| formula | symmetry | case | theory | remark | result | expt. |
|---|---|---|---|---|---|---|
| orthorhombic WIrO$_{4}$ | Cmmm, No. 65 | (010) surface plane, 10.0-Å-thick slab | DFT-PBEsol | - | nearest-neighbor distance averaged over all atoms 1.957 Å; film thickness measured between the outermost atomic centers 9.127 Å; closest atom–atom distance 1.918 Å | - |
| BaHCl | - | thin film exposing the (100) face, ~9 Å thick | PBE0@PBE | - | valence band maximum below the vacuum level 5.97 eV | - |
| monoclinic SnGeS$_{2}$Se$_{2}$ | P2/m, No. 10 | - | PBE+D3(BJ) | - | cell volume per atom 22.2 A^3/atom | - |
| rhombohedral Mg | R$\bar{3}$m, No. 166 | (0001) surface plane, 5.2-Å-thick slab | DFT (LDA) | - | work function Φ 3.91 eV | Mg (hcp, P63/mmc): work function = 3.86 eV ((0001) face) |
| hexagonal WSSe | P$\bar{6}$m2, No. 187 | neutral antisite S on the W sublattice (next to 6 S), supercell size: 24 atoms, reference: pure elements | rev-vdW-DF2 | - | formation energy E$_{f}$ 5.24 eV | - |
| orthorhombic MnWSi$_{2}$ | Amm2, No. 38 | - | PET-OMat-S (machine-learned potential) | - | formation energy per atom -0.08 eV atom⁻¹ | - |
| monoclinic HfZrO$_{4}$ | P2$_{1}$, No. 4 | (100) surface plane, 15.3-Å-thick slab | WC | - | valence band maximum below the vacuum level 7.10 eV | - |
| Sr2GaSbO6 | P4/mbm | Pb substituting for Ga, 1 in 4 | PW91 | - | calculated largest gap near E$_{F}$ 0.732 eV; calculated electronic gap between occupied and empty levels 0.000 eV | undoped Sr2GaSbO6 (I4/m): band gap = 3.52 eV (powder, 295 K, diffuse reflectance) |
| Pb2STe | P3m1 | (11-20) surface, 8.6 Å film | DFT-PBEsol | - | calculated bandgap energy 0.58 eV | - |
| In2GaSb3 | I-4m2 | - | MACE-MPA-0 (machine-learned potential) | - | cell volume per atom 33.9 A^3/atom | - |
| TiPtSe$_{2}$Te$_{2}$ | - | Sb-on-Te substitution (next to 3 Ti) in a sheet, 1 out of 8 | DFT-PBEsol | - | substitution energy E$_{sub}$ 0.71 eV | - |
| monoclinic W$_{3}$S$_{3}$TeSe$_{2}$ | Cm, No. 8 | nanosheet, 1L | PET-OMAD-S+D3(BJ) (machine-learned potential) | - | formation energy per atom -0.52 eV atom⁻¹ | - |
| Heusler TiCo$_{2}$Sn | - | (110) surface plane, 4.2-Å-thick slab | DFT-r2SCAN | doubtful | net magnetization 0.21 Bohr magnetons per atom | - |
| orthorhombic PbSe | Cmcm, No. 63 | nanosheet, 3L | PBE0@PBE | - | electron affinity 3.07 eV | PbSe (Fm-3m): electron affinity = 4.2 eV |
| layered hexagonal AlN | P63/mmc | (11-20) surface, 9.9 Å film | DFT-HSE06 | - | valence band maximum below the vacuum level 5.42 eV | AlN (P63mc): ionisation energy = 9.5 eV (air-exposed epitaxial film, unchanged after sputter and anneal, synchrotron ARUPS) |
| Mn$_{2}$AlSb | - | thin film exposing the (100) face, around 10 Å in thickness, indices relative to the ordered structure's axes | DFT-r2SCAN | - | calculated bandgap energy 0.00 eV | - |
| orthorhombic InGaN$_{2}$ | Pmn2$_{1}$, No. 31 | (100) surface plane, 5.1-Å-thick slab | PBE+D3(BJ) | doubtful: it includes the strain energy of another functional's geometry | surface energy 1.66 J/m^2 | - |
| orthorhombic SrCu$_{2}$O$_{3}$ | Pmmn, No. 59 | (100) surface plane, 8.0-Å-thick slab | DFT-PBE | - | surface energy 0.71 J/m^2 | - |
| Ti2TaNbCo12 | I4/mmm | - | DFT-PBE | - | cell volume per atom 11.9 A^3/atom | - |
| AgCuZn3 | P3m1 | (11-20) surface, 6.4 Å film | PET-OMAD-S (machine-learned potential) | - | surface energy 1.05 J/m^2 | - |
| orthorhombic TiVSi$_{2}$ | Pmmm, No. 47 | W-on-vanadium substitution, with 25% tungsten | DFT-r2SCAN | - | DOS within ~0.4 eV of E$_{F}$ 0.594 states/eV per atom | - |
| orthorhombic IrNiSi$_{2}$ | Pmc2$_{1}$, No. 26 | (110) surface plane, 8.7-Å-thick slab | PW91 | doubtful: it includes the strain energy of another functional's geometry | surface energy 1.53 J/m^2 | - |
| cubic Ga$_{4}$Sb$_{3}$P | P$\bar{4}$3m, No. 215 | - | revPBE+D3(BJ) | doubtful: it includes the strain energy of another functional's geometry | excess enthalpy over a mechanical mixture of F$\bar{4}$3m GaSb and F$\bar{4}$3m GaP 43.21 meV atom⁻¹ | - |
| WMo2Si6 | C222 | (001) surface, 19.7 Å film | PET-OMat-S+D3(BJ) (machine-learned potential) | - | surface energy 2.40 J/m^2 | - |
| monoclinic Mn$_{2}$V$_{2}$O$_{7}$ | C2/m, No. 12 | Ru-on-vanadium substitution, 1 out of 6 | DFT-r2SCAN | - | net magnetic moment of the simulation cell (spin only) 29 μB; largest atomic spin magnetic moment 3.821 μB | - |
| BiSb$_{3}$Ta$_{4}$Se$_{16}$ | - | nanosheet | WC | - | work function Φ 5.52 eV | - |
| tetragonal BaSnF4 | - | - | r2SCAN+D3(BJ) | doubtful: it includes the strain energy of another functional's geometry | formation energy per atom -3.40 eV atom⁻¹ | - |
| C15 ZrMo$_{2}$ | - | Hf-on-Zr substitution, with 25% hafnium | DFT-PBE | - | DOS within ~0.4 eV of E$_{F}$ 0.634 states/eV per atom | - |
| trigonal WMoSe$_{2}$Te$_{2}$ | P3m1, No. 156 | neutral Se vacancy (next to 3 Mo), 24 atoms/cell | PBE0@PBE | - | calculated largest gap near E$_{F}$ 1.104 eV; calculated electronic gap between occupied and empty levels 1.104 eV | - |
| SnF2 | Fm-3m | - | PET-MAD-S 1.6 (machine-learned potential) | - | G$_{Hill}$ 21.64 GPa; Young's modulus E in the Hill approximation 59.67 GPa; elastic stiffness c11 115.5 GPa; elastic stiffness c12 65.43 GPa; elastic stiffness c44 19.63 GPa; Poisson's ratio from the Hill-averaged bulk and shear moduli 0.379 | SnF2 (monoclinic, C2/c): shear modulus = 12.06 GPa (single crystal, 293 K, Hill average of single-crystal constants, ultrasonic pulse), Poisson's ratio = 0.216 (single crystal, 293 K, Hill average of single-crystal constants, ultrasonic pulse) |
| monoclinic TiGe$_{2}$O$_{6}$ | C2, No. 5 | - | PET-OMAD-S (machine-learned potential) | - | cell volume per atom 15.3 A^3/atom | - |
| trigonal TaWMoN$_{3}$ | P3m1, No. 156 | P-on-N substitution (next to 3 Mo and 3 Ta), 1 out of 12 | DFT-PBEsol | - | DOS within ~0.4 eV of E$_{F}$ 0.430 states/eV per atom | - |